Crystal	Space group	System	experimental value	Method	Calculated band gap [eV]
NbMoSi	Pnma	(001)-oriented surface, 8.0-Å-thick slab	-	HSE12s	0.00
ordered Cd0.6Zn0.4S	Imm2	(100)-oriented surface, 7.9-Å-thick slab	-	DFT-HSE06	2.92
MnPd3Al4	P4/mmm	(110)-oriented surface, 8.4-Å-thick slab	-	DFT-HSE06	0.00
VTaCSe2	P3m1	-	-	HSE06+D3(BJ)	0.00
Zr8Rh	I4/mmm	-	-	DFT-PBEsol	0.00
Ir3RhAl4	I4/mmm	-	-	r2SCAN+SOC	0.00
ordered W0.5Mo0.5	P4/nmm	-	-	DFT-HSE06	0.00
Ru2ZnO6	P4_2/mnm	(001)-oriented surface, 9.1-Å-thick slab	-	DFT-HSE06	0.00
A15 Nb3Au	-	-	band gap 0 eV (a metal, no gap)	DFT-HSE06	0.00
ScNi5Al4	P4/mmm	(110)-oriented surface, 8.2-Å-thick slab	-	DFT-PBEsol	0.00
wurtzite-stannite Ag2ZnSiS4	-	(110)-oriented surface, 10.0-Å-thick slab	bulk Ag2ZnSiS4 (Pc): optical gap 3.28 eV	DFT-PBEsol	1.95
Sn2Cd2S2TeSe	Pmm2	-	-	DFT-PBEsol	0.00